DFT results

Ag2BaS2 in I4/mmm by DFT (PBEsol) → elastic modulus C33 101.7 GPa, elastic modulus C44 18.42 GPa, Voigt-Reuss-Hill Poisson ratio ν_VRH 0.329, isotropic aggregate V_P 3.929 km/s, transverse sound velocity v_t of the polycrystalline aggregate 1.986 km/s, Debye temperature (elastic) 238.1 K
Ga2AlAs3 in P63mc by AM05 → V/N 23 Å³/atom
BiLa3S3 in C2/m by hybrid DFT (HSE06) → mean distance d_avg of the 4 nearest atoms from the S site 2.873 Å
In2MgO4 in R3m by DFT (r2SCAN) → lowest Γ-point phonon frequency excluding acoustic modes (imaginary reported as negative) 96.04 cm^-1, average lattice thermal conductivity at 300 K 16.32 W m⁻¹ K⁻¹, basal-plane (⊥ c) lattice thermal conductivity at T = 300 K 17.20 W m⁻¹ K⁻¹, lattice thermal conductivity parallel to c (300 K) 14.54 W m⁻¹ K⁻¹, direction-averaged lattice contribution to the thermal conductivity at 300 K with every element isotopically pure 16.36 W m⁻¹ K⁻¹
OPb in I4/m by HISS → calculated minimum direct band gap 2.711 eV [experiment: OPb (P4/nmm): smallest direct gap = 2.84 eV (300 K, optical absorption)]
IrSnTe4 in C2/m, +1.5% [001] uniaxial strain by PET-OMAD-S (machine-learned potential) → V/N 27 Å³/atom
Li3Lu2ScPt3Pb3 in Imm2 by hybrid DFT (HSE06) → V/N 19 Å³/atom
O8Sr3TaV in R3m, constrained to the Sr3VAsO8 lattice by hybrid DFT (HSE06) → calculated minimum direct band gap 5.620 eV